First-principles data

Compound	Symmetry	Case	Method	Remark	Result	experimental value
orthorhombic MnCoSi	-	-	AM05	-	density of states within about 0.4 eV of the Fermi level 0.733 states/eV per atom; spin polarisation near the Fermi level -21.67 %; largest spin moment on one atom 2.727 μB	ordered moment = 2.6 μB (for Mn, 4.2 K, neutron diffraction)
rhombohedral Sc3Ag3MnSe8	R-3m	-	PET-OMat-S (machine-learned potential)	-	volume 23.2 Å³/atom	-
tetragonal Ti2HfZrRh12	I4/mmm	-	PET-OMat-S (machine-learned potential)	-	formation energy -0.67 eV/atom	-
monoclinic K4CuAgSbBi	Cm	+1% strain applied along the [001] axis	DFT (PBEsol)	-	mean electron effective mass 0.26 m_e	-
tetragonal CeLi2Au3	P4/mmm	-	DFT (PBEsol)	-	density 12.08 g/cm³; mean distance to the nearest neighbour 2.751 Å; lattice constant a 3.209 Å; lattice constant c 9.943 Å; mean distance from the Ce site to its 14 nearest neighbours 3.193 Å	-
monoclinic Sm2MnIr2	C2/m	-	DFT (PBEsol)	-	formation energy -0.37 eV/atom	-
monoclinic Sn4H8N2S2	C2/c	-	rVV10	-	bulk modulus 13 GPa	-
O1-NiO2	P-3m1	-3% uniaxial strain along [0001]	HSE06+D3	-	calculated band gap 2.55 eV	-
orthorhombic Gd2Cu2AlGa5	Amm2	-	HISS	-	density of states within about 0.2 eV of the Fermi level 0.201 states/eV per atom; largest spin moment on one atom 7.138 μB	-
trigonal HfV3Pb2C2	P3m1	-	PBEsol+DMFT	-	calculated band gap 0.00 eV	-
trigonal Pt3AgCu4In4	P3m1	-	SG4	-	density of states within about 0.4 eV of the Fermi level 0.327 states/eV per atom	-
rhombohedral CoSc2O	R-3m	-1% strain applied along the [0001] axis	r2SCAN+rVV10	-	density of states within about 0.2 eV of the Fermi level 0.676 states/eV per atom; mean Fermi velocity 3.085 10⁵ m/s; energy relative to the unstrained cell 0.827 meV/atom; uniaxial stress, positive in tension -2.178 GPa	-
rhombohedral Ag3Ni3Al	R3m	-	EAM (force field)	-	elastic constant C44 33.23 GPa; Poisson's ratio (Hill average) 0.355; longitudinal speed of sound in a polycrystal 4.417 km/s; transverse speed of sound in a polycrystal 2.093 km/s; elastic Debye temperature 285.6 K	-
monoclinic PtCu2Al4	C2/m	-	r2SCAN+rVV10	-	calculated band gap 0.00 eV	-
V2Ti2O7	Fd-3m	-	DFT (r2SCAN)	-	formation energy -2.84 eV/atom	-
orthorhombic CoPt3Ni2Ti3	Imm2	-	DFT (PBEsol)	-	volume 14.3 Å³/atom	-
Ba2Sc2S5	Ima2	-	PET-OMAD-S (machine-learned potential)	-	formation energy -2.02 eV/atom	-
NaPbRhH6	F-43m	-	hybrid DFT (HSE06)	doubtful: it includes the strain energy of another functional's geometry	formation energy -0.18 eV/atom	-
L12 PtNi3	Pm-3m	no spin	OFR2	-	density of states within about 0.4 eV of the Fermi level 2.012 states/eV per atom; energy relative to the ferromagnetic start 45.70 meV per Ni atom	-
trigonal Zr4S5Se2Te	P3m1	pressurized to 4 GPa	HSE06+D3(BJ)	-	calculated band gap 0.00 eV	-
CsCl-type SrTe	Pm-3m	at 2 GPa	hybrid DFT (HSE06)	-	lattice constant a 4.004 Å; density 5.567 g/cm³; mean distance to the nearest neighbour 3.468 Å; shortest distance from Te to its first shell of neighbours 3.468 Å; longest distance from Te to its first shell of neighbours 3.468 Å; change in volume -4.623 %	SrTe (rock-salt, Fm-3m) at ambient pressure: density = 4.83 g/cm³
Y2CuPtGa4Al8	I4/mmm	-	SevenNet-l3i5 (machine-learned potential)	-	shear modulus (Hill average) 20.83 GPa; Young's modulus (Hill average) 58.19 GPa; elastic constant C11 120.8 GPa; elastic constant C12 75.41 GPa; elastic constant C13 82.78 GPa; elastic constant C33 123.6 GPa	-
Ti2FeIrCo2Al2	P-4m2	-	DFT (LDA)	-	net magnetic moment 0.00 μB/atom	-
tetragonal Zr2TaSb	P4/mmm	-	BLYP	doubtful: it includes the strain energy of another functional's geometry	formation energy -0.19 eV/atom	-